Calculated properties

Compound, Space group, Case, Theory, Remark, Result, measured
AlNaAsI, Fmmm, -, PET-OMAD-S (machine-learned potential), without LO-TO splitting, top optical phonon 377 cm-1, -
Y2C electride, R-3m, "(11-20) surface, 7.2 Å film", PET-OMAD-S (machine-learned potential), -, surface energy 1.08 J/m2, -
GaAlLa₂O₆, R3̄, -, PBEsol, -, energy of formation -3.13 eV/atom, -
SnPb2Se2Te, Immm, "(100) surface, 4.3 Å film", r2SCAN, -, electron affinity 3.43 eV, -
Ga₂BiLaO₆, R3, "neutral Ga vacancy (VGa) (site 2 of 2), 30-atom cell", PBEsol, doubtful, net spin moment of the cell 0.250 μB; largest spin moment on one atom 0.060 μB, -
cubic diamond (carbon), -, "(110) face, 12.6 Å film, hydrogen-capped", PBE0@PBE, -, calculated smallest direct gap 3.404 eV, "bulk C (diamond, Fd-3m): smallest direct gap = 7.02 eV (single crystal, 295 K, reflectance)"
rocksalt lead(II) telluride(001) surface, -, 9.8 Å film, HSE06@PBE, -, calculated band gap 1.23 eV, bulk PbTe (Fm-3m): band gap = 0.3 eV (approximate)
ilmenite cobalt metatitanate(0001) surface, -, 4.7 Å film, PBE, -, surface energy 0.59 J/m2, -
Ag₂Li, P2/m, -, r2SCAN, -, density of states within about 0.2 eV of the Fermi level 0.262 states/eV per atom, -
CdCl2-type nickel dichloride, -, "Se substituting for Cl (SeCl), under -4.5% of biaxial strain in the (0001) plane, 7.14% Se", PBE, -, net spin moment of the cell 13 μB; largest spin moment on one atom 1.442 μB, -
wurtzite boron nitride(112̄0) surface, -, 7.6 Å film, PET-OMAD-S (machine-learned potential), -, surface energy 2.48 J/m2, -
hexagonal hafnium diboride, -, -, r2SCAN, -, density of states within about 0.4 eV of the Fermi level 0.094 states/eV per atom, -
Zr₂GeSiO₈, P4̄m2, "Sb substituting for Zr (SbZr), 1 in 4", HSE06@PBE, -, calculated widest gap near the Fermi level 2.960 eV; calculated gap between filled and empty levels 1.864 eV; net spin moment of the cell 1 μB; largest spin moment on one atom 0.181 μB, -
TaNb, Cmmm, -, PBE, -, calculated band gap 0.00 eV, -
zinc diphosphide, -, "(001)-oriented film, about 14 Å thick", PBEsol, -, electron affinity 3.63 eV, -
Ti2MoWC2N2, Pm, -, PBE, -, density 8.626 g/cm³; mean distance to the nearest neighbour 2.169 Å; mean distance from W to its 6 nearest neighbours 2.160 Å; mean distance from Mo to its 6 nearest neighbours 2.167 Å, -
ZrMo2O8, P-3m1, -, HSE06, -, calculated band gap 4.55 eV, -
Ga₂TeSe, P6₃mc, "freestanding sheet, 3 layers", HSE06@PBE, -, calculated band gap 1.23 eV, "GaTe0.5Se0.5 (alloy, monoclinic, C2/m): band gap = 1.8 eV (nanostructure, photoluminescence)"
iridium(110) surface, -, 12.2 Å film, optB88-vdW, -, density of states within about 0.2 eV of the Fermi level 1.281 states/eV per atom, -
rocksalt hafnium mononitride(001) surface, Fm3̄m, 9.1 Å film, PBE, -, density of states within about 0.2 eV of the Fermi level 0.483 states/eV per atom, -
NbTaN(112̄0) surface, P3m1, 4.6 Å film, AM05, -, calculated band gap 0.00 eV, -
antimony tritelluride, Pnma, "freestanding sheet, 2 layers", PBE+D3(BJ), -, ionization energy 4.60 eV, -
PbHf₂Si, Pmn2₁, -, MACE-MPA-0 (machine-learned potential), -, volume 20.8 Å³/atom, -
SnSSe, C2/m, -, PBE+D3(BJ), -, hole mass (harmonic mean over directions) 0.713 m_e, -
Ti₂S₂TeSe, Pm, -, LDA, -, calculated band gap 0.00 eV, -
Ge3Sb2Se3Te3, Cm, -, SCAN, doubtful: it includes the strain energy of another functional's geometry, energy of formation -0.08 eV/atom, -
FeLiP, P4/nmm, -, r2SCAN, -, density of states within about 0.4 eV of the Fermi level 0.547 states/eV per atom, -
Mo₂WS₄Se₂, P3m1, "neutral Mo-on-Se antisite defect (MoSe) (next to 3 Mo), 36-atom cell, from the pure elements", PET-OMat-S (machine-learned potential), doubtful: it includes the strain energy of another functional's geometry, defect formation energy 4.37 eV, -
PbGeO4, Cmmm, "Sb substituting for Pb, 1 in 4", PBE, -, lattice constant a 6.706 Å; lattice constant b 6.796 Å; lattice constant c 3.178 Å; mean distance from the doped site to its 6 nearest neighbours 2.045 Å; change in volume per atom -0.802 %, -
IrNbTa₂, Fm3̄m, -, PBEsol, -, energy of formation -0.39 eV/atom, -
tetrataenite (FeNi), -, -, MACE-MPA-0 (machine-learned potential), -, energy of formation -0.05 eV/atom, -
ZnMg₆O₇, R3̄m, "N substituting for O (NO) (site 2 of 4), 14.3% N", optB88-vdW, "doubtful: the moment doesn't fit the electron count, so bands are partly filled on this k-mesh", net spin moment of the cell 0.802 μB; largest spin moment on one atom 0.768 μB, -